Computed values

Ba3V2O7 [No. 139] by PBEsol (remark: doubtful) → volume per atom 13.3 A^3/atom
HfSn2S6 [No. 12] by r2SCAN+D3(BJ) → average S-site bond length (3 nearest neighbors) 2.562 angstrom
Sc2ZrIn [No. 123] by PET-OMat-S (machine-learned potential) → G_VRH 37.85 GPa, Young's modulus (Voigt–Reuss–Hill average) 95.48 GPa, elastic stiffness c11 110.7 GPa, elastic stiffness c12 31.09 GPa, elastic stiffness c13 57.76 GPa, elastic stiffness c33 84.96 GPa
Hf6MnAs2 [P-62m] by r2SCAN+rVV10 (remark: doubtful) → magnetic moment 0.26 μB/atom
FeCo3Pt [No. 11], -1.5% (001) biaxial strain by PET-OMat-S (machine-learned potential) → strain-induced change in total energy 4.214 meV atom⁻¹, mean biaxial stress (tension positive) -3.865 GPa
LiNbO2 (lithium niobite) [No. 194] by SevenNet-0 (machine-learned potential) → volume per atom 9.9 A^3/atom; vs expt.: volume = 9.66 Å³/atom (diffraction)
BaZn2Si2O7 [No. 63] by PBEsol → average electron effective mass 0.41 m_e
Au2CuIn [No. 139] by HISS → average DOS within approximately ±0.2 eV of the Fermi level 0.214 states/eV per atom, ⟨vF⟩ 16.93 10⁵ m/s
MgCu2SiSe4 [Pmn21], -1% uniaxial strain along [010] by BEEF-vdW → calculated energy band gap 1.06 eV
Ga2Al4As3Bi3 [No. 156] by r²SCAN → calculated energy band gap 0.00 eV
PtAlIn [P4/nmm], +1.5% uniaxial strain along [100] by r²SCAN → c lattice constant 6.219 angstrom, theoretical density 9.554 g/cm3, average nearest-neighbor distance 2.625 angstrom, minimum first-shell distance around Al 2.540 angstrom, maximum first-shell Al–neighbour separation r_max 2.561 angstrom, average transverse strain -0.532 %
ordered Mg0.6Hg0.4Se [No. 119], +1.5% (001) biaxial strain by HSE06 → calculated minimum direct band gap 1.452 eV, strain-induced change in total energy 1.964 meV atom⁻¹, mean biaxial stress (tension positive) 0.653 GPa
Ga2Si2S5O [No. 8] by mTASK → average electron effective mass 0.54 m_e
C28H26Si2 [No. 2] by r2SCAN+D3(BJ) → ΔEf -0.03 eV per atom
ordered MgP0.5As1.5 [No. 36] by r²SCAN → average electron effective mass 0.47 m_e
MnIrPt6 [I4/mmm], -1.2% biaxial strain in the (001) plane by r²SCAN → volume per atom 14.8 A^3/atom
AlTaO4 (aluminum orthotantalate) [No. 63] by PBEsol → incompressibility 98 GPa
CoPdSi [No. 129] by AM05 → average DOS within approximately ±0.2 eV of the Fermi level 0.729 states/eV per atom
CoPtBr6 [No. 12], AFM, alternating (010) planes by r2SCAN+rVV10 → theoretical density 5.435 g/cm3, average nearest-neighbor distance 2.493 angstrom
Rb2SrZn2S4 [No. 12] by MVS → average electron effective mass 0.34 m_e
Ti2CrCoPt2Al2 [No. 47], under uniaxial strain of +0.75% in the [100] direction by PBEsol → average DOS within approximately ±0.2 eV of the Fermi level 0.464 states/eV per atom, spin polarisation near the Fermi level 9.84 %, largest on-site spin moment 0.669 μ_B, strain-induced change in total energy 0.435 meV atom⁻¹, uniaxial tensile stress (negative in compression) 1.513 GPa
Mo2In2C [No. 194] by r²SCAN → volume per atom 16.7 A^3/atom
RuCu2O2F4 [No. 12] by SOGGA11-X → photon energy at which the absorption coefficient reaches 10 μm⁻¹ 3.143 eV, R at 589 nm 22.35 %, refractive index n (λ = 589 nm) 2.793, 589 nm extinction coefficient 0.000, refractive index n (λ = 193 nm) 1.649, 193 nm extinction coefficient 0.620
K2NiCl5 [No. 107] by PBEsol → volume per atom 26.3 A^3/atom